In experiments on Mn3B4 (Immm), a = 2.96, b = 3.032, c = 12.86 Å (diffraction, on the paper's own axes). We ran RPBE on Mn3B4 [Immm] and found that its unit cell dimension a is 2.968 Å, its b-axis lattice constant is 3.013 Å and its unit-cell parameter c is 12.752 Å. When LiBaB9O15 (R-3c) is measured, a = 10.964, c = 17.033 Å (293 K, diffraction). When LiBaB9O15 [R-3c] is calculated with vdW-DF3-opt2, the unit cell dimension a is 10.986 Å and the unit-cell parameter c is 17.117 Å.